{"compound": "BiSbTe3", "space_group": "P21/m, No. 11", "method": "GLLB-SC", "calculated energy band gap [eV]": 0.9}
{"compound": "Ga2InCd3P3Se3", "space_group": "Cm, No. 8", "method": "DFT-PBEsol", "calculated energy band gap [eV]": 0.6}
{"compound": "GaAuHf", "space_group": "F-43m, No. 216", "method": "MS2", "calculated energy band gap [eV]": 0.6}
{"compound": "Al2GaN3", "space_group": "Imm2, No. 44", "system": "external pressure of 6 GPa", "method": "revM06", "calculated energy band gap [eV]": 6.3, "experiment": "Al2GaN3 (alloy, P63mc): band gap 4.87 eV (film, optical transmittance and reflectance)"}